DFT results

## hexagonal WPN (P-6m2, no. 187)
HSE results
density: 10.42 g/cm³
E_hull (compound itself excluded from the hull): 81 meV per atom

## cubic HfIr3 (Pm-3m, no. 221)
r²SCAN results
net spin moment: 0.0 μ_B/atom

## trigonal Ir2CuB2 (P-3m1, no. 164), slab: large
r²SCAN results
remark: −1.44 eV on another face
DFT-r2SCAN NH3 adsorption energy: -1.70 eV

## monoclinic Pb8Ti15MoO40 (Pm, no. 6), (100)-oriented surface
r²SCAN results
E_surf: 0.5 J m-2

## GeSiSb2As2 (Pnma)
r²SCAN results
net spin moment: 0.0 μ_B/atom

## monoclinic Y2Co2BeSi (C2/m, no. 12), (101)-oriented surface
r²SCAN results
E_surf: 1.3 J m-2

## monoclinic BiAl3Te6 (C2/m, no. 12)
r²SCAN+rVV10 results
density: 5.27 g/cm³
E_hull (compound itself excluded from the hull): 55 meV per atom
E_coh per atom: 3.29 eV per atom

## orthorhombic Ti7Ga2Sn2B8 (Pmn21, no. 31), (010)-oriented surface
r²SCAN results
E_surf: 1.1 J m-2

## Y3GaTe2 (C2/m)
GGA-PBEsol results
volume: 27 Å^3/atom

## monoclinic Pd5Pb3 (P2/c, no. 13)
r²SCAN results
incompressibility: 114 GPa

## rhombohedral CsPd2S3 (R-3m, no. 166), H_i center
the study of a defect (r²SCAN+rVV10, against HSE06's band edges) results
ΔH_f of the defect at E_F = E_VBM + E_g/2 in its most favorable growth limit: 1.02 eV

## monoclinic SrO (P21/c, no. 14)
r²SCAN results
volume: 18 Å^3/atom
experimental value: SrO (Fm-3m): volume 17.01 Å³/atom (diffraction)

## orthorhombic BiScS3 (Pnma, no. 62)
HSE06+D3 results
volume: 22 Å^3/atom

## hexagonal Pt2Si3 (P63/mmc, no. 194), isolated Sb solute atom
r²SCAN results
Sb solution energy E_sol: 0.66 eV
dissolution energy of antimony at saturation: 0.84 eV
misfit volume of Sb: 9.5 Å3
solution enthalpy difference (at saturation minus from the element): 0.18 eV

## Ga2Ge2O7 (P21/c)
r²SCANh results
E_form: -1.9 eV per atom

## PdAg3 (Pm-3m)
r²SCAN results
volume: 17 Å^3/atom